{"compound": "cubic Mg2Ge", "method": "GW (G0W0 from PBE)", "calculated bandgap [eV]": 0.55, "experiment": "band gap 0.54 eV (antifluorite, 298 K, indirect)"}
{"compound": "Sr2ZrPbO6", "space_group": "Amm2", "method": "HSE06", "calculated bandgap [eV]": 1.83}
{"compound": "Sn3Si4Ge7", "space_group": "R3m", "system": "R3m order with 14% unlike pairs", "method": "PBEsol", "calculated bandgap [eV]": 0.00}
{"compound": "NaLiSb2Se4", "space_group": "#25", "method": "mBJ", "calculated bandgap [eV]": 0.42}
{"compound": "K2TaNbO6", "space_group": "#123", "system": "10 GPa", "method": "HSE06@PBE", "calculated bandgap [eV]": 3.53, "experiment": "KTa0.5Nb0.5O3 (alloy) at ambient pressure: band gap 3.6 eV"}
{"compound": "ZrPtSi", "space_group": "Pnma", "system": "-1.5% biaxial strain in the (001) plane", "method": "PBEsol", "calculated bandgap [eV]": 0.00}
{"compound": "AuCu3-type LaPb3", "system": "biaxially strained by +1% in the (001) plane", "method": "PBEsol", "calculated bandgap [eV]": 0.00, "experiment": "unstrained LaPb3 (Pm-3m): band gap 0 eV (a metal, no gap)"}
{"compound": "cubic CsPbCl3", "system": "biaxially strained by +0.8% in the (001) plane", "method": "HSE06@PBE", "calculated bandgap [eV]": 2.82}